Q: What does GFN1-xTB (tight binding) give for InB₃P₄ [R3m]?
A: The lowest optical phonon frequency at Γ (imaginary shown as negative) is 32.67 cm-1.

Task: estimate the r²SCAN result for Ga₅NP₂As₂ [R3m].
Answer: atomic volume 19 Å³/atom

Task: estimate the PET-MAD-S 1.6 (machine-learned potential) result for Ag₂SeBr₆ [Fm-3m] (remark: without LO-TO splitting).
Answer: highest optical phonon frequency at Γ 236 cm-1

Task: estimate the LDA result for CoNiGeSi [P2₁] (+1.2% uniaxial strain along [010]).
Answer: electronic DOS in a window of about ±0.2 eV centered on the Fermi energy 0.435 states/eV per atom, ΔE vs. the undeformed cell 0.978 meV atom⁻¹ and axial stress under uniaxial loading (tensile positive) 2.224 GPa

Q: What does PBE give for NaAgH₂S₂ [Pccm]?
A: The unit cell dimension a is 5.397 Å, the b-axis length is 6.404 Å, the c-axis lattice parameter is 7.155 Å, the volumetric mass density is 2.646 g/cm^3 and the mean NN distance is 1.821 Å.

Q: What does PBE give for the strontium chromium phosphide SrCr₉P₅ [P6₃/mmc]?
A: The net magnetic moment μ is 0.1 Bohr magnetons per atom.

Task: estimate the PBEsol result for MgZnPF [P-6m2].
Answer: volumetric mass density 3.396 g/cm^3, mean NN distance 2.268 Å, unit cell dimension a 3.929 Å, c-axis lattice parameter 5.109 Å and average nearest-neighbor distance at the 5-coordinate P site 2.383 Å

Q: What does MACE-MPA-0 (machine-learned potential) give for the gallium telluride Ga₇Te₁₀ [R32] (+2.4% uniaxial strain along [1-100])?
A: The atomic volume is 34 Å³/atom.
In the lab, unstrained Ga7Te10 (R32) shows a volume of 31.10 Å³/atom (diffraction).

Task: estimate the rSCAN result for Au₃NiSn₄ intermetallic [P-3m1].
Answer: electronic DOS in a window of about ±0.2 eV centered on the Fermi energy 0.325 states/eV per atom

Q: What does PBE give for Pb2TiSnO6 [Pmm2] (-0.75% biaxial strain in the (001) plane)?
A: The calculated smallest valence-to-conduction band gap at the same k-point is 2.200 eV.

Task: estimate the PBE result for CdZnSeTe [Pmm2].
Answer: atomic volume 30 Å³/atom

Q: What does LDA give for a nanosheet of zirconium disulfide (ZrS₂) (-1% biaxial strain in its plane)?
A: The electron affinity is 5.6 eV.

Task: estimate the PBEsol result for ZrSiC₂ [P3m1].
Answer: ΔHf 0.0 eV per atom

Q: What does SevenNet-0 (machine-learned potential) give for PdPtS2 [P-3m1]?
A: The ΔHf is -0.2 eV per atom.

Q: What does r2SCAN+rVV10 give for WReSe4 [P-6m2] (at 2 GPa)?
A: The calculated band-gap energy is 0.0 eV.

Q: What does PBEsol give for wurtzite InN [P63mc] (-0.75% biaxial strain in the (0001) plane)?
A: The εzz (z normal to the (0001) plane) is 0.590 %.